DFT results

tetragonal vanadium nickel arsenide VNi4As2 in P42/mnm; r2SCAN; theoretical density 8.12 g/cc; formation energy ΔEcp relative to the most competing phases 64 meV/atom; cohesive energy Ec 4.41 eV per atom; total DOS at the Fermi energy 0.63 per eV per atom
rhombohedral iron chromium sulfide FeCr3S6 in R3; PBEsol; theoretical density 4.10 g/cc; total DOS at the Fermi energy 0.18 per eV per atom
trigonal magnesium mercury fluoride Mg2HgF6 in P-31m; PBEsol; net spin moment 0.00 Bohr magnetons per atom
Pb2GeSe4 in Ama2; HSEsol; net spin moment 0.00 Bohr magnetons per atom
rhombohedral lead cadmium selenide PbCdSe2 in R-3m; r2SCAN+rVV10; mean atomic volume 25.7 A^3/atom
tetragonal cesium iron oxide CsFe2O4 in I-4; r2SCAN; theoretical density 3.84 g/cc; formation energy ΔEcp relative to the most competing phases 70 meV/atom; cohesive energy Ec 4.64 eV per atom; total DOS at the Fermi energy 0.05 per eV per atom
triclinic CsIO2F4 in P-1; r2SCAN+rVV10; net spin moment 0.00 Bohr magnetons per atom
Ta2FeB2 in P4/mbm; r2SCAN with spin-orbit coupling in second variation; orbital moment mL of the most magnetic atom calculated with r²SCAN 0.095 μB
hexagonal Ba3BeO3Te in P63/mmc; PBE; net spin moment 0.00 Bohr magnetons per atom
tetragonal La2HfN3F in P4/nmm; PBE; net spin moment 0.00 Bohr magnetons per atom
BaGa2Se4 in I422; r2SCAN; theoretical density 4.81 g/cc; formation energy ΔEcp relative to the most competing phases 9 meV/atom; cohesive energy Ec 3.82 eV per atom [experimental value: BaGa2Se4 (SrAl2Se4 type, Cccm): density = 4.78 g/cm³ (directly measured density)]
tetragonal CsAuUNTe in P4/nmm; r2SCAN (remark: the magnetic order is undecided); maximum local magnetic moment 1.42 μB; volume magnetization μ0M 0.14 T; unsigned degree of spin polarisation at EF 85 %; energy of the lowest non-ferromagnetic order relative to the ferromagnetic state 0.0 meV per magnetic atom
orthorhombic cobalt manganese oxide CoMnO2 in Pmc21; r2SCAN+U; maximum local magnetic moment 4.01 μB; volume magnetization μ0M 0.46 T; energy of the lowest non-ferromagnetic order relative to the ferromagnetic state -111.3 meV per magnetic atom
rhombohedral PbMg(TeO3)2 in R-3; HSE06; computed band gap 2.82 eV
(Se2S6)(I2) in C2/c; r2SCAN+rVV10; formation energy ΔEcp relative to the most competing phases 36 meV/atom
Sr3MnN3H in P21/m; r2SCAN; computed smallest direct band-gap energy Eg,dir 0.53 eV
monoclinic Ti5O7Cl6 in C2; r2SCAN; theoretical density 1.83 g/cc; formation energy ΔEcp relative to the most competing phases 69 meV/atom; cohesive energy Ec 5.48 eV per atom
triclinic CuSeO4·H2O in P-1; r2SCAN+rVV10; mean atomic volume 10.3 A^3/atom [experimental value: volume = 10.67 Å³/atom (diffraction)]
ScNbMoO7 in R3; r2SCAN; computed smallest direct band-gap energy Eg,dir 3.89 eV
monoclinic CuNiO(SO4) in C2/c; r2SCAN+U; mean atomic volume 10.9 A^3/atom
tetragonal intermetallic TiRu3Os2Al4 in P4/mmm; r2SCAN; modulus of elasticity in shear 123 GPa; elastic modulus 314 GPa
beta-NaMnO2, element: Na; r2SCAN+U; mean binding energy of the Na 3.28 eV per atom; mean voltage for removing all the Na 3.28 V; swelling with the Na, against the emptied crystal 35.7 %; energy above rivals with all the Na removed 193 meV per atom; mean voltage of taking out all its Na 3.28 V
tetragonal hafnium iridium boride Hf2IrB2 in P4/mbm; r2SCAN; bulk modulus B 245 GPa
trigonal SrGe2; r2SCAN; heat of formation -0.57 eV per atom
tetragonal cerium lutetium oxide Ce2Lu2O7 in P-4m2; HSE06; computed band gap 3.47 eV
defect pyrochlore PbTcO3; r2SCAN; theoretical density 8.41 g/cc; cohesive energy Ec 5.00 eV per atom; total DOS at the Fermi energy 0.20 per eV per atom
Cs3LiPb4 in Cmcm; HSE06; computed smallest direct band-gap energy Eg,dir 0.90 eV
hexagonal calcium bismuth chloride Ca5Bi3Cl in P63/mcm; r2SCAN; heat of formation -1.39 eV per atom
orthorhombic cesium hafnium oxide Cs2HfO3 in Cmcm; r2SCAN; r2SCAN electronic dielectric constant 3.33
cubic strontium nickel ruthenium oxide Sr2NiRuO6 in Fm-3m; r2SCAN+U; mean atomic volume 12.0 A^3/atom
Sr2NiPoO6 in Fm-3m; r2SCAN+U; theoretical density 6.77 g/cc
orthorhombic potassium rhodium oxide K2RhO2 in Immm; r2SCAN; theoretical density 4.33 g/cc; formation energy ΔEcp relative to the most competing phases 51 meV/atom; cohesive energy Ec 3.71 eV per atom; total DOS at the Fermi energy 0.26 per eV per atom